At the PET-MAD-S 1.6 (machine-learned potential) level, Pb₂Sn₂S₂TeSe (Pm, no. 6) (1 + 1 superlattice) shows a formation energy from the elements of -0.50 eV/atom.
At the GGA-PBE level, Ti2PI (P-6m2) shows a formation energy from the elements of -0.65 eV/atom.
According to PET-OMat-S (machine-learned potential), ZrWSn₂Se₄S₄ (C2/m, no. 12) (1 + 1 superlattice) has a formation energy from the elements of -0.62 eV/atom.
According to GGA-PBEsol, PbSnTeSe (P4/mmm, no. 123) has a formation energy from the elements of -0.38 eV/atom.
According to GGA-PBEsol, CdZnSeTe (R3m) (remark: doubtful: it includes the strain energy of another functional's geometry) has a formation energy from the elements of -0.48 eV/atom.
According to MACE-MPA-0 (machine-learned potential), Ta₄MoWCo₂ (P4/mmm, no. 123) (1 + 1 superlattice) has a formation energy from the elements of -0.11 eV/atom.
At the revTPSS level, Ti2MoWCN (Imm2) (1 + 1 superlattice) (remark: doubtful: it includes the strain energy of another functional's geometry) shows a formation energy from the elements of -0.61 eV/atom.
According to r²SCAN, AgCuNiSn (Pm, no. 6) (remark: doubtful: it includes the strain energy of another functional's geometry) has a formation energy from the elements of 0.09 eV/atom.
According to PET-MAD-S 1.6 (machine-learned potential), Ag5CuIn2 (Pmm2) has a formation energy from the elements of -0.01 eV/atom.
At the SevenNet-0 (machine-learned potential) level, HfSnO4 (P21/c) shows a formation energy from the elements of -2.61 eV/atom.
According to MACE-MPA-0 (machine-learned potential), Nb2AsP (Pmm2) (1 + 1 superlattice) has a formation energy from the elements of -0.80 eV/atom.
At the revPBE level, Ni₂MnIn (Fm3̄m, no. 225) (remark: doubtful: it includes the strain energy of another functional's geometry) shows a formation energy from the elements of -0.08 eV/atom. As measured, it has a formation enthalpy of -98 kJ/mol (give or take 0.021, by direct reaction calorimetry).
At the DFT-LDA level, LaYCF (R3m) (1 + 1 superlattice) shows a formation energy from the elements of -1.66 eV/atom.
At the GGA-PBEsol level, NbWRe (Cmmm, no. 65) (1 + 1 superlattice) shows a formation energy from the elements of -0.07 eV/atom.
According to PBE+D3(BJ), PtPdSe₄ (P2/m, no. 10) has a formation energy from the elements of -0.34 eV/atom.
At the PET-MAD-S 1.6 (machine-learned potential) level, Li₂Al₃Ag₃ (Pmmm, no. 47) (1 + 1 superlattice) shows a formation energy from the elements of -0.15 eV/atom.
At the PET-MAD-S 1.6 (machine-learned potential) level, CdMgZn₂S₄ (P4̄2m, no. 111) shows a formation energy from the elements of -1.12 eV/atom.
According to r²SCAN, an isolated sheet of ZrSeTe (remark: doubtful: it includes the strain energy of another functional's geometry) has a formation energy from the elements of -1.17 eV/atom.
According to r²SCAN+D3(BJ), TaNbSeSTe₂ (P3m1, no. 156) (1 + 1 superlattice) has a formation energy from the elements of -0.76 eV/atom.
According to PET-OMAD-S (machine-learned potential), InGa₃As₂P₂ (Pm, no. 6) has a formation energy from the elements of -0.29 eV/atom.
At the GGA-PBE level, Y₂Ag₂MgSn (P3m1, no. 156) (1 + 1 superlattice) shows a formation energy from the elements of -0.38 eV/atom.
At the MACE-MPA-0 (machine-learned potential) level, Zn₄SSeTe₂ (P4mm, no. 99) shows a formation energy from the elements of -0.32 eV/atom.
At the GGA-PBE level, ZrSnS2Se2 (C2) (1 + 1 superlattice) shows a formation energy from the elements of -0.70 eV/atom.
According to PBE+D3(BJ), CuInI4 (P3m1) has a formation energy from the elements of -0.50 eV/atom.